tetragonal Sr$_2$TiSnO$_6$ [P4/mbm, no. 127] by SCAN (remark: doubtful: it includes the strain energy of another functional's geometry) -> ΔE relative to the I4/m configuration -2.298 meV/atom
trigonal MoReS$_2$Se$_2$ [P3m1, no. 156] by PBE+D3(BJ) -> D$_{calc}$ 7.711 g/cm³, mean nearest-neighbour (NN) spacing 2.437 Å, lattice parameter a 3.180 Å, c-axis lattice parameter 12.40 Å, mean bond length between the Mo site and its 6 nearest neighbours 2.459 Å
Ti2Ga [P63/mmc] by DFT (PBE) -> DOS within ~0.2 eV of E$_F$ 1.203 states/eV per atom
orthorhombic MgGa$_2$GeN$_4$ [Pmm2, no. 25], ε$_{biax}$ = +2% in the (001) plane, all other strains zero by PET-MAD-S 1.6 (machine-learned potential) (remark: without LO-TO splitting) -> top zone-centre optical mode 741 1/cm
β-brass (CuZn) by AM05 -> DOS within ~0.2 eV of E$_F$ 0.247 states/eV per atom, mean Fermi speed 13.43 10⁵ m/s
orthorhombic Pb$_2$FeNbO$_6$ [Pmm2, no. 25], alternating spin-up and spin-down (001) planes by DFT (PBEsol) -> lattice parameter a 3.923 Å, unit-cell edge length b 8.040 Å, c-axis lattice parameter 4.057 Å, D$_{calc}$ 8.554 g/cm³, mean nearest-neighbour (NN) spacing 2.029 Å; vs experiment: PbNb0.5Fe0.5O3 (alloy, rhombohedral perovskite, R3m): density = 8.47 g/cm³ (ceramic, 298 K, X-ray density, X-ray diffraction)
monoclinic YSc$_2$BN$_4$ [Cm, no. 8], under 6 GPa pressure by MACE-MPA-0 (machine-learned potential) -> volume 11.6 Å³/atom
hexagonal ThCu$_2$ [P6/mmm, no. 191] by r2SCAN meta-GGA -> DOS within ~0.2 eV of E$_F$ 0.663 states/eV per atom, mean Fermi speed 4.297 10⁵ m/s
trigonal ordered GaP$_{0.5}$As$_{0.5}$ [P3m1, no. 156] by GW (G₀W₀@LDA) -> calculated E$_g$^dir 1.403 eV; vs experiment: GaP0.5As0.5 (alloy, F-43m): smallest direct gap = 2.04 eV (polycrystal, 1e+17 carriers per cm³, 300 K, electroreflectance)
rhombohedral Ni$_3$CuAl$_4$ [R$\bar{3}$m, no. 166], (0001)-plane biaxial strain: -1% by SevenNet-l3i5 (machine-learned potential) -> volume 12.1 Å³/atom
monoclinic Ba$_2$LaSbO$_6$ [C2/m, no. 12] by DFT (PBEsol) -> calculated E$_g$^dir 4.001 eV
hexagonal Y$_2$SSe$_2$ [P$\bar{6}$m2, no. 187] by DFT (PBE) -> calculated band gap E$_g$ 0.91 eV
Fe3TeO6 [R3] by PBE+U -> largest atomic spin magnetic moment 4.114 Bohr magnetons
D022 VNi$_3$, under 4 GPa pressure by DFT (PBE) -> lattice parameter a 3.507 Å, c-axis lattice parameter 7.173 Å, D$_{calc}$ 8.545 g/cm³, mean nearest-neighbour (NN) spacing 2.480 Å, shortest Ni–neighbor distance in the first coordination shell 2.480 Å, maximum first-shell Ni–neighbour separation r$_{max}$ 2.508 Å; vs experiment: VNi3 (I4/mmm) at ambient pressure: a = 3.522, c = 7.184 Å (diffraction)
WO3 [Pm-3m], +2.4% uniaxial strain along [111] by MACE-MPA-0 (machine-learned potential) -> strain energy per atom 4.353 meV/atom, uniaxial stress σ (positive in tension) 4.088 GPa
hexagonal Li$_3$As [P6/mmm, no. 191] by DFT (PBEsol) (remark: without LO-TO splitting) -> top zone-centre optical mode 505 1/cm